Calculated properties

DFT-PBE gives CoPt3Ni2Si3 (space group P3m1) a formation energy per atom of -0.27 eV/atom.
HSE06@PBE gives InGaSeTe (space group Cm) (-1.5% biaxial strain in the (100) plane) a calculated lowest direct bandgap of 0.986 eV.
PBE0 predicts that MgZnCo2F10 (space group C2) has a magnetization M of 0.57 μB per atom.
PET-OMAD-S (machine-learned potential) predicts that SiS2 (space group Pa-3) (remark: doubtful: it includes the strain energy of another functional's geometry) has a total-energy difference E − E_Ibam of 378.8 meV per atom.
RPBE predicts that Pt has a N(E) within ~0.2 eV of EF of 1.772 states/eV per atom and a ⟨vF⟩ of 4.305 10⁵ m/s.
GW (G₀W₀@PBE) gives BeO (space group P42/mnm) a calculated lowest direct bandgap of 9.999 eV. As measured, BeO (wurtzite, P63mc) has a band gap of 10.6 eV.
PET-OMat-S (machine-learned potential) predicts that Hf2Zr5CN6 (space group Cm) (-2.4% equibiaxial strain in (001)) has an average volume per atom of 11.8 Å³ per atom.
rSCAN predicts that Ag4InBi (space group P-6m2) (at 8 GPa) has a N(E) within ~0.2 eV of EF of 0.294 states/eV per atom.